| formula | space group | system | functional | result | experiment |
|---|---|---|---|---|---|
| Hf2Cd | I4/mmm | - | DFT (r2SCAN) | magnetization M 0.00 Bohr magnetons per atom | - |
| YCuSi | P-6m2 | - | DFT (r2SCAN) | minimum over directions of the r2SCAN phonon-limited resistivity ρ at 300 K 21.50 micro-ohm cm; r2SCAN electrical resistivity anisotropy ratio (max/min) 1.59; ρ_ph(77 K) from Ziman's formula with r2SCAN 3.46 micro-ohm cm; temperature coefficient of the phonon-limited resistivity at 300 K in r2SCAN 0.373 % per K; Drude relaxation time at 300 K (r2SCAN) 10.5 fs; r2SCAN plasma frequency 4.35 eV | - |
| CaTh(PO4)2 | Pc | - | DFT (r2SCAN) | volume per atom 12.1 A^3/atom | - |
| SmOBr | P4/nmm | temperature: 300 | Boltzmann equation in r2SCAN+rVV10 | average lattice thermal conductivity at 300 K from the Boltzmann transport equation with r2SCAN 6.54 W/(m·K); lowest principal lattice thermal conductivity at 300 K from the phonon Boltzmann equation with r2SCAN force constants 1.45 W/(m·K); κ_lat anisotropy (most conductive over least conductive direction) at T = 300 K in r2SCAN with a dispersion correction 6.3; mean phonon Γ/ω (r2SCAN+vdW, 300 K) 1.5 %; off-diagonal fraction κ_OD/κ_L at 300 K (BTE, r2SCAN) 2 % | - |
| CaMgSi | F-43m | - | r2SCAN+rVV10 | frequency of the lowest Γ-point optical mode 233 cm-1; highest zone-centre phonon wavenumber with the longitudinal-optical (LO) correction 327 cm-1 | - |
| ZnGa2O4 | Imma | - | DFT (r2SCAN) | conduction-band effective mass 0.26 m_0 | - |
| MgGeO3 ilmenite | - | - | r2SCAN, of the electrons alone | refractive index (RI) 1.838; Δn 0.081 | MgGeO3 (phase not stated): refractive index 1.759 (at 589 nm, greatest principal value) |
| Cs2TeI4 | P4/mmm | gap: HSE06, wavelength: 589, thickness: 500 | r2SCAN+rVV10 | computed Kane energy at the minimum direct band gap 0.00 eV | - |
| In2Se2S | R3m | - | rev-vdW-DF2 | formation energy -0.51 eV per atom | - |
| rock-salt TiN | Fm-3m | - | DFT (r2SCAN) | volume per atom 9.5 A^3/atom | volume 9.51 Å³/atom (diffraction) |
| Li5Hg3 | P6_3/mcm | - | DFT-PBEsol | formation energy -0.33 eV per atom | - |
| SiI2 | P-3m1 | - | r2SCAN+rVV10 | formation energy -0.04 eV per atom | - |
| AlI3 | R-3 | - | HSE06+D3 | computed direct band gap 3.08 eV; density ρ 5.12 g/cm³; energy relative to competing phases -201 meV atom⁻¹ | AlI3 (P21/c): density 4 g/cm³ (298 K) |
| K2NaSbSe4 | I-42m | - | hybrid DFT (HSE06) | computed bandgap 2.27 eV | - |
| Mg3GaN3 | R3m | - | DFT (r2SCAN) | formation energy -0.80 eV per atom | - |
| KNb(BO3)2 | R-3c | - | r2SCAN+rVV10 | volume per atom 12.3 A^3/atom | - |